- CoNiAgAl3 (No. 139): mBEEF volume 12.8 Å³/atom
- CuIrIn4 (P4/mmm): PBEsol volume 20.8 Å³/atom
- InBiO4 (No. 65): PBEsol volume 13.4 Å³/atom
- Ag2PbBr4 (C2/m): MACE-MPA-0 (machine-learned potential) volume 35.1 Å³/atom
- AuSb (Fm-3m): r²SCAN volume 23.1 Å³/atom
- Hg2SrZnO4 (No. 10): r²SCAN volume 16.5 Å³/atom
- HfPdSi (P21/m): r²SCAN volume 16.0 Å³/atom; vs observed: HfPdSi (Pnma): volume 16.05 Å³/atom (diffraction)
- Mg4Rh2PtAu (R-3m): MACE-MPA-0 (machine-learned potential) volume 15.8 Å³/atom
- Hf3ZnP (No. 63): GAM (remark: doubtful: it relaxed to a cell whose proportions differ from the given one's by over 8%) volume 19.1 Å³/atom
- RhNi5Cu6 (P2/m): PBEsol volume 11.1 Å³/atom
- ZnGeCS (No. 156): PBEsol volume 15.0 Å³/atom
- Ti2Nb2C3N (No. 166): SevenNet-0 (machine-learned potential) volume 10.7 Å³/atom